First-principles data

[MGGAC] HfW2RuO8 (Cmm2), N substituting for O (site 1 of 4), 1 in 16: density of states within about 0.4 eV of the Fermi level = 0.294 states/eV per atom
[r²SCAN+D4] AsSeCl (P63mc), sheet, 2 layers (remark: doubtful): electron affinity = 6.42 eV
[DFT (r2SCAN)] SnGe4O9 (C2, No. 5), neutral Ge_i, 28 atoms per supercell: largest shift of a host atom = 1.479 Å
[DFT (PBEsol)] Co2Ni (I4/mmm), (110) surface, 8.6 Å film: density of states within about 0.2 eV of the Fermi level = 1.277 states/eV per atom, spin polarisation near the Fermi level = -74.25 %, largest spin moment on one atom = 1.913 μB
[DFT (r2SCAN)] Sr3BiO6 (R-3, No. 148): lattice constant a = 6.207 Å, lattice constant c = 14.78 Å
[DFT (r2SCAN)] Ca2GaAl (Cmcm, No. 63): lattice constant a = 9.267 Å, lattice constant b = 7.653 Å, lattice constant c = 5.545 Å
[PET-MAD-S 1.6 (machine-learned potential)] Bi2Pd (Fm-3m): volume = 26.9 Å³/atom; vs lab value: Bi2Pd (I4/mmm): volume 24.46 Å³/atom (diffraction)
[EAM (force field)] MgPt2Ni (I4/mmm, No. 139) (remark: doubtful: it relaxed to a cell whose proportions differ from the given one's by over 8%): bulk modulus = 186 GPa
[optB88-vdW] Ru3CoRh2Al6 (Cmmm): density of states within about 0.4 eV of the Fermi level = 0.469 states/eV per atom
[DFT (r2SCAN)] ZrGa2Al(100) surface (I-4m2, No. 119), 5.8 Å thick film (remark: doubtful: the cell may not be fully relaxed): work function = 4.10 eV
[hybrid DFT (HSE06)] Pt3Al2(0001) surface (P63/mmc, No. 194), 13.0 Å thick film: theoretical band gap = 0.00 eV
[SOGGA] Zr5Pb3Se (P63/mcm), neutral Pb interstitial, 36-atom cell, from the pure elements (remark: doubtful: it includes the strain energy of another functional's geometry): defect formation energy = 4.99 eV
[DD-r²SCANH] ZnSe (R3m): theoretical widest gap near the Fermi level = 2.866 eV, theoretical gap between filled and empty levels = 2.866 eV; vs lab value: ZnSe (zincblende, F-43m): band gap 2.7 eV (298 K)
[DFT (r2SCAN)] Zr6PtGe2 (P31m, No. 157), neutral Pt_Ge, pure-element reservoirs, 27-atom supercell: defect formation energy = 0.54 eV
[DFT (PBEsol)] BaTiH4(11-20) surface (R-3m, No. 166), 5.2 Å thick film: surface energy = 0.21 J/m2
[DFT (LDA)] Cd6S2Se3Te (P31m), (10-10) surface, 12.9 Å film: theoretical smallest direct gap = 1.226 eV
[MVS] Hf3Ta2S2Se8 (P1, No. 1): density of states within about 0.4 eV of the Fermi level = 0.270 states/eV per atom
[hybrid DFT (HSE06)] Ru3B(110) surface (Cmcm, No. 63), 8.0 Å thick film: theoretical band gap = 0.00 eV
[optB88-vdW] TaNi2Al5 (I4/mmm, No. 139), W_Ta, 1/5 substitution (remark: doubtful: it includes the strain energy of another functional's geometry): substitution energy = 1.04 eV
[HSE12s] Cu2GeTe3 (Imm2, No. 44): density of states within about 0.4 eV of the Fermi level = 0.088 states/eV per atom
[DFT (r2SCAN)] epsilon-TiO: lattice constant a = 4.978 Å, lattice constant c = 2.867 Å; vs lab value: a = 4.994, c = 2.877 Å (single crystal, X-ray diffraction)
[DFT (LDA)] Ag7Al3 (Pm), Au substituting for Ag (site 3 of 7), 1 in 28 (remark: doubtful: it includes the strain energy of another functional's geometry): substitution energy = -0.31 eV
[DFT (r2SCAN)] TlCu3S2 (C2/m): energy of formation = -0.30 eV/atom; vs lab value: formation enthalpy -159.2 kJ/mol, or -0.275 eV/atom (298 K, EMF)
[DFT (r2SCAN)] ZnCoTe2O6 (P21/c, No. 14): mean electron mass = 4.40 m_e
[DFT (r2SCAN)] NaAuSe2(010) surface (P21/c, No. 14), 12.5 Å thick film: surface energy = 0.74 J/m2
[revTPSS] Pd12Se15Cl (Pm): density of states within about 0.4 eV of the Fermi level = 0.543 states/eV per atom
[rMGGAC] Cd3O2Cl2(001) surface (P21/c, No. 14), 8.9 Å thick film: theoretical band gap = 2.41 eV
[GAM] RhCu5 (R32, No. 155) (remark: doubtful: it includes the strain energy of another functional's geometry): energy of formation = 0.06 eV/atom
[DFT (r2SCAN)] InGa6As7 (Imm2, No. 44), Be_Ga (site 2 of 3), 1/12 substitution: substitution energy = 0.81 eV
[DFT (PBEsol)] Ta2NbWIr (Fmm2, No. 42) (remark: doubtful: it relaxed to a cell whose proportions differ from the given one's by over 8%): volume = 16.5 Å³/atom
[PET-OMat-S (machine-learned potential)] CuAg3TiTe4 (I222, No. 23): bulk modulus = 39 GPa
[DFT (r2SCAN)] Co5NiB2 (C2, No. 5) (remark: doubtful: the cell's symmetry or starting geometry may have kept it from a lower structure): energy of formation = -0.13 eV/atom